First-principles data

Ba₂LaSbO₆ (Fm3̄m, No. 225) was studied in r²SCAN, where its V/N equals 16 Å³ per atom. Within PBE, YNi₁₂B₆ (R3̄m, No. 166) is found to have a V/N of 10 Å³ per atom. Within r2SCAN+rVV10, Cs₂TiI₄Cl₂ (I4/mmm, No. 139) is found to have a V/N of 38 Å³ per atom. Within PBEsol+DMFT at 600 K with a fixed double counting, paramagnetic, V₃Ni₂Si (Fd3̄m, No. 227) (double counting: fixed, kelvin: 600) is found to have a DMFT-calculated electronic gap of the paramagnet of 0.0 eV, a DMFT mass enhancement 1/Z of 1.7, a γ_DMFT per f.u. of 43.8 mJ/(mol K²), a largest dynamically screened local magnetic moment along a single axis in the paramagnetic phase (DMFT) of 0.7 μ_B and a largest single-axis instantaneous local moment from dynamical mean-field theory of 2.05 μ_B. LuAl(BO₃)₂ (R3̄, No. 148) was studied in r²SCAN, where its V/N equals 9 Å³ per atom. AgCuS (Pnma, No. 62) was studied in HSE06, where its computed band gap Eg equals 1.2 eV. In experiments on AgCuS (room-temperature orthorhombic (beta), Cmc21), the band gap is 0.9 eV (optical diffuse reflectance). Within HSE06, Na2AgTaTe4 (P-42m) is found to have a computed band gap Eg of 2.2 eV. RbBiF₆ (Fm3̄m, No. 225) was studied in HSE06, where its computed minimum direct band gap equals 5.72 eV. Within r²SCAN, Na₂Mn(SO₄)F₂ (C222₁, No. 20) is found to have a maximum on-site magnetic moment of 4.24 μ_B, a magnetization of 0.00 T and an energy change from FM to the most stable non-FM ordering of -4 meV per magnetic atom. Ag2MnSnTe4 (I-42m) was studied in r²SCAN, where its magnetic moment per atom equals 0.0 μB per atom. Na2CuAlAs2 (Ibam) was studied in r²SCAN, where its magnetic moment per atom equals 0.0 μB per atom. Within r²SCAN, HfWBe4C4 (P63/mmc) is found to have a formation energy from the elements of -0.4 eV atom⁻¹. Within PBE0, LuScF₆ (Fm3̄m, No. 225) is found to have a formation energy from the elements of -4.2 eV atom⁻¹. Within r²SCAN, PoOS (P4/nmm) is found to have a formation energy from the elements of -0.5 eV atom⁻¹. LuCu2ScS4 (P3m1) was studied in HSEsol, where its magnetic moment per atom equals 0.0 μB per atom. Within HSE06, RbSiH₃ (P2₁/m, No. 11) is found to have a computed band gap Eg of 2.8 eV. Within r²SCAN, hexagonal perovskite Ba₅Ta₄O₁₅ is found to have a density of 7.94 g cm⁻³, an energy above the lowest-energy combination of other phases of -41 meV/atom and a cohesive energy (E_coh) of 6.84 eV atom⁻¹. Cr₃TiO₆ (P1, No. 1) was studied in r2SCAN+rVV10 (remark: the magnetic order is undecided), where its magnetic moment per atom equals 0.2 μB per atom. BaLaAlO₄ (I4mm, No. 107) (compare: structure) was studied in LDA against the same structure, where its E − E_ref (LDA, ref: lower-energy structure in the trial report) equals 26 meV/atom. Within r2SCAN with independent particles and HSE06's gap, Li₂(IO₃)₂(O₂) (P1, No. 1) (gap: HSE06, wavelength: 589, thickness: 500) is found to have an independent-particle electronic dielectric constant of 3.03. La2W3Mo2N9 (P4/mmm) was studied in r²SCAN, where its shear elastic modulus equals 147 GPa and its elastic modulus equals 373 GPa. Within r2SCAN+rVV10, Cs₂CuAuBr₆ (I4/mmm, No. 139) is found to have a magnetic moment per atom of 0.0 μB per atom. TiV₂S₃ (P6₃/mmc, No. 194) was studied in PBE, where its maximum on-site magnetic moment equals 0.52 μ_B, its magnetization equals 0.00 T, its magnitude of the spin polarization at the Fermi level equals 0.0 % and its energy change from FM to the most stable non-FM ordering equals -3 meV per magnetic atom. LaMg₂Si₂ (P4/mmm, No. 123) was studied in r²SCAN, where its magnetic moment per atom equals 0.0 μB per atom.